Al3In2As5 (space group C2, monoclinic) was studied in DFT (PBEsol), where its density equals 4.582 g/cm^3, its average nearest-neighbor distance ⟨d_NN⟩ equals 2.493 angstrom, its length of lattice vector b equals 5.840 angstrom, its lattice constant c equals 9.216 angstrom, its β (conventional cell) equals 134.9 degrees and its mean separation ⟨d⟩ between aluminum and its 4 closest neighbors equals 2.464 angstrom.
Within DFT (PBEsol), NbTaCN (space group P3m1, trigonal) is found to have a density of 11.66 g/cm^3, an average nearest-neighbor distance ⟨d_NN⟩ of 2.196 angstrom, a mean separation ⟨d⟩ between nitrogen and its 6 closest neighbors of 2.224 angstrom and a mean separation ⟨d⟩ between carbon and its 6 closest neighbors of 2.190 angstrom.
Within DFT (PBE), TaMo (space group Cmmm) (remark: doubtful: it includes the strain energy of another functional's geometry) is found to have an E_form of -0.08 eV atom⁻¹.
The (010) surface plane of hafnium zirconate (HfZrO4) (space group P2_1/m, monoclinic) (5.4 Å thick film) was studied in MACE-MPA-0+D3(BJ) (machine-learned potential), where its surface formation energy equals 1.87 J/m^2.
Within DFT (PBEsol), the (100) surface of NiCu (space group C2/m) (12.1 Å film) is found to have a magnetic moment of 0.17 μ_B/atom.
A neutral V_Zr center (site 2 of 3) in Zr3TiSSe7 (space group P3m1, trigonal) (pure-element reservoirs, 36-atom supercell) was studied in PBE+D3(BJ), where its E_form equals 7.33 eV.
The (100) surface of SnGeO4 (space group Cmmm) (12.9 Å film) was studied in PBE0@PBE, where its calculated electronic band gap equals 3.07 eV.
Within r2SCAN meta-GGA, L12 ScAl3 (space group Pm-3m) is found to have a density of states within about 0.4 eV of the Fermi energy of 0.294 states/eV per atom.
Within DFT (PBEsol), an O_F center in fluorite europous fluoride (site fraction 1/16) is found to have a density of states within about 0.4 eV of the Fermi energy of 0.396 states/eV per atom, a spin polarization near the Fermi level of 98.35 %, a M_tot per cell of 55 Bohr magnetons and a largest local magnetic moment (spin contribution) of 6.609 Bohr magnetons.
The (0001) surface of beta-Ge3N4 (space group P63/m) (7.7 Å film) was studied in DFT (PBEsol), where its conduction band minimum below the vacuum level equals 5.24 eV.
Within DFT (PBE), AlBN2 (space group P3m1, trigonal) is found to have an average volume per atom of 8.4 Å3/atom.
Ge substituting for Bi in BiSbS2I2 (space group Pmc21) (1 in 4) was studied in PBE+D3(BJ), where its substitution energy equals 1.11 eV.
A Bi_Nb center (next to 6 S) in NbSSe (space group P-6m2, hexagonal) (site fraction 1/8) was studied in rVV10 (remark: doubtful: it includes the strain energy of another functional's geometry), where its substitution energy equals 3.78 eV.
Within DFT (PBEsol), SnHfSr2O6 (space group C2/m, monoclinic) (remark: doubtful: it includes the strain energy of another functional's geometry) is found to have an E_form of -2.88 eV atom⁻¹.
Within PET-OMat-S (machine-learned potential), B2 AlNi (space group Pm-3m) is found to have an average volume per atom of 12.0 Å3/atom. Experiment gives it a volume of 11.96 Å³/atom (diffraction).
Within r2SCAN meta-GGA, the (110) surface of Na3Bi (space group Fm-3m) (10.8 Å film) is found to have a calculated electronic band gap of 0.21 eV. As measured, Na3Bi (P63/mmc) has a band gap of 0.36 eV (film, 1 layer, 5 K, scanning tunnelling spectroscopy).
B2PSb(11-20) surface (space group P3m1, trigonal) (5.2 Å thick film) was studied in DFT (PBE), where its average nearest-neighbor distance ⟨d_NN⟩ equals 1.987 angstrom, its slab thickness between the outermost nuclei equals 4.046 angstrom and its shortest interatomic distance equals 1.857 angstrom.
Within DFT-LDA, the (001) surface plane of low cristobalite (silicon(IV) oxide) (7.1 Å thick film) is found to have a conduction band minimum below the vacuum level of 4.90 eV. As measured, SiO2 (amorphous) has an electron affinity of 0.9 eV (298 K).
Within PBE+D3(BJ), a neutral Nb_i center in NbS2Cl2 (space group C2/m, monoclinic) (30-atom supercell) is found to have a M_tot per cell of 0.999 Bohr magnetons and a largest local magnetic moment (spin contribution) of 0.651 Bohr magnetons.
Within r2SCAN meta-GGA, P substituting for Si (site 2 of 7) in SnGe4Si7 (space group Cm) (7.14% P) is found to have an a-axis lattice constant of 20.44 angstrom, a length of lattice vector b of 3.960 angstrom, a lattice constant c of 6.883 angstrom, an avg. dopant–NN distance (4 neighbors) of 2.384 angstrom and a per-atom volume change ΔV/V_0 of -0.614 %.
Within DFT (PBE), the (010) surface plane of titanium monosilicide (TiSi) (space group Cmmm, orthorhombic) (10.5 Å thick film) is found to have an average nearest-neighbor distance ⟨d_NN⟩ of 2.633 angstrom, a slab thickness between the outermost nuclei of 8.571 angstrom and a shortest interatomic distance of 2.632 angstrom.
VWS2Se2 (space group P3m1, trigonal) was studied in vdW-DF-C09 (remark: doubtful: it includes the strain energy of another functional's geometry), where its E_form equals -0.94 eV atom⁻¹.
Hg2Cd3S3Se2(11-20) surface (space group R3m, rhombohedral) (8.6 Å thick film) was studied in DFT (PBE), where its conduction band minimum below the vacuum level equals 4.59 eV.
SnSi2Ge3(010) surface (space group Imm2, orthorhombic) (6.0 Å film with H-terminated surfaces) was studied in HSE06@PBE, where its conduction band minimum below the vacuum level equals 2.86 eV.